Calculated properties

[r2SCANh] B₂O₃-II: calculated band gap = 10.42 eV; vs lab value: B2O3 (phase not stated): band gap 9.0 eV
[HSE06] Lu₂B₄O₉ in P1̄: calculated band gap = 7.70 eV
[r2SCAN] Pt₃Ge₅ in Pm: calculated band gap = 0.00 eV
[an optimally tuned hybrid with spin-orbit coupling] RbPO₃ in Cmcm: calculated band gap = 7.83 eV
[r2SCAN+rVV10] BiMo₃ in P3̄m1: calculated band gap = 0.00 eV
[r2SCAN] Ga3Al2N5 in Cmc21: calculated band gap = 3.27 eV; vs lab value: Al0.4Ga0.6N (alloy, wurtzite, P63mc): band gap 4.22 eV (film, 295 K, optical transmission)
[r2SCAN] Nb₂HfO₅ in I4̄m2: calculated band gap = 0.00 eV
[G0W0 with spin-orbit coupling] Al₂TeSe in P6₃mc: calculated band gap = 2.00 eV
[r2SCAN+U] VO₂ in Pbcn: calculated band gap = 0.00 eV; vs lab value: VO2 (phase not stated): band gap 0.61 eV (semiconducting phase, from analysis of transport data, electrical measurements)
[HSE06] IrBaO₄ in P1̄: calculated band gap = 1.79 eV
[G0W0 with spin-orbit coupling] Al₄Be₂GeSiN₈ in P1: calculated band gap = 6.53 eV
[HSE06] AlSeF₇ in P3: calculated band gap = 7.67 eV
[r2SCAN+rVV10] Ge₃Se₇ in C222₁: calculated band gap = 1.41 eV; vs lab value: Ge3Se7 (amorphous): optical gap 2.17 eV (bulk glass)
[r2SCANh] MnAg₂CO₂F₅ in P1̄: calculated band gap = 3.09 eV
[r2SCAN+U] Cr₂NiGeO₆ in R3: calculated band gap = 3.17 eV
[r2SCAN] ZnCu₃O₄ in P4₂/mmc: calculated band gap = 0.56 eV